Formula, Symmetry, System, Functional, Remark, Result, experiment
trigonal SrInP, #156, -, HSE06 hybrid DFT, -, computed bandgap energy 0.89 eV, -
chalcopyrite MgSiN₂, #122, at p = 10 GPa, r2SCAN meta-GGA, -, computed smallest valence-to-conduction band gap at the same k-point 4.268 eV, "MgSiN2 (Pna21): smallest direct gap = 6.35 eV (film, optical transmittance)"
trigonal BaMgAg₂Al₂, #164, -, HISS+SOC, -, atomic volume 24.4 Å^3/atom, -
rhombohedral CsRbPdH₂, #160, -, N12, -, min. optical phonon freq. at Γ (imag. as negative) 47.18 cm^-1, -
33R-SiC, -, ε_biax = -1.5% in the (0001) plane, MEAM (force field), -, atomic volume 10.1 Å^3/atom, unstrained SiC (P3m1): volume = 10.34 Å³/atom (diffraction)
monoclinic V₄TiO₈, #12, -, MACE-MPA-0 (machine-learned potential), not the ground state, atomic volume 11.4 Å^3/atom, -
tetragonal Sc₂HfCu, #123, -, BEEF-vdW, -, density of states within about 0.2 eV of the Fermi energy 1.109 states/eV per atom; average electron speed at the Fermi level 2.565 10⁵ m/s; G_VRH 40.20 GPa; E_VRH 103.0 GPa; single-crystal elastic constant C11 141.4 GPa; single-crystal elastic constant C12 38.74 GPa, -
L10 CrPt, P4/mmm, -, WC, -, net spin moment 0.00 μB per atom, -
SrZn2As2, P-3m1, -, r2SCAN meta-GGA, -, computed smallest valence-to-conduction band gap at the same k-point 0.714 eV, -
tetragonal BaHgPH, #129, -, GGA-PBEsol, -, single-crystal elastic constant C44 18.58 GPa; ν_H 0.307; polycrystalline longitudinal elastic wave velocity v_l 3.055 km s⁻¹; transverse sound velocity v_t of the polycrystalline aggregate 1.612 km s⁻¹; θ_D^el 194.3 K, -
trigonal BaCoIrO₆, #149, -, DFT-LDA, -, K_0 109 GPa, -
orthorhombic Hg₃S₂Se, #31, -, PET-OMAD-S (machine-learned potential), -, G_VRH 13.77 GPa; E_VRH 38.11 GPa; ν_H 0.383; polycrystalline longitudinal elastic wave velocity v_l 3.056 km s⁻¹; transverse sound velocity v_t of the polycrystalline aggregate 1.329 km s⁻¹; θ_D^el 150.0 K, -
rhombohedral Lu₂ZrN₂, #166, -, optB88-vdW, -, atomic volume 15.8 Å^3/atom, -
orthorhombic Ca₂InNi₂, #71, -, GGA-PBEsol, -, θ_D^el 283.8 K, -
cubic Pt₆Ag₂B, #225, -, GGA-PBEsol, -, atomic volume 14.7 Å^3/atom, -
MgZrAuAg, F-43m, -, EAM (force field), -, K_0 116 GPa, -
tetragonal MoVIr₂, #123, same cell size and shape as NbVIr₂, SCAN, -, computed bandgap energy 0.00 eV, -
monoclinic MnHgCl₂, #12, -, DFT-LDA, -, net spin moment 0.00 μB per atom, -
cubic Nb₃WO₈, #221, "under uniaxial strain of +2.4% in the [111] direction, other dimensions fixed", r²SCAN-L, -, computed bandgap energy 0.00 eV, -
tetragonal V₄MoAl, #123, at p = 4 GPa, GGA-PBEsol, -, atomic volume 13.4 Å^3/atom, -
cubic NbW, #227, -, LDA (VWN), -, computed bandgap energy 0.00 eV, -
hexagonal LuHfN, #187, -, r2SCAN meta-GGA, -, min. optical phonon freq. at Γ (imag. as negative) 53.33 cm^-1, -
monoclinic ordered Ge₀.₈₇₅Si₀.₁₂₅, #8, [100]–[010] shear strain: +6.75%, GFN1-xTB (tight binding), without LO-TO splitting, highest optical phonon frequency at Γ 316 cm^-1, -
PtPd5As, P4/mmm, -, SevenNet-0 (machine-learned potential), without LO-TO splitting, highest optical phonon frequency at Γ 199 cm^-1, -
In2GaAlSbP3, Pm, -, TASK, -, computed bandgap energy 1.29 eV, -
orthorhombic Na₃HF₂, #71, "under uniaxial strain of +1.6% in the [001] direction, other dimensions fixed", GW (G0W0 from r²SCAN), -, computed smallest valence-to-conduction band gap at the same k-point 9.191 eV, -
tetragonal NaAgAl₂S₄, #82, -, r²SCAN+rVV10, -, E_f -1.20 eV atom⁻¹, -
orthorhombic In₄P₃Bi, #38, -, GGA-PBEsol, -, atomic volume 28.2 Å^3/atom, -
tetragonal ordered AlP₀.₇₅As₀.₂₅, #115, -, HSE06 hybrid DFT, -, computed smallest valence-to-conduction band gap at the same k-point 2.202 eV, -
tetragonal ordered Sn₀.₅Ge₀.₅O₂, #119, ε_biax = +1% in the (001) plane, r2SCAN meta-GGA, -, E_strained − E_unstrained 1.780 meV per atom; direction-averaged in-plane stress σ_ip (positive for tension) 2.651 GPa, -
TaTiMn, Imma, -, r²SCAN+rVV10, -, atomic volume 14.7 Å^3/atom, -
tetragonal TaAu, #129, -, DFT-LDA, -, density of states within about 0.2 eV of the Fermi energy 0.783 states/eV per atom, -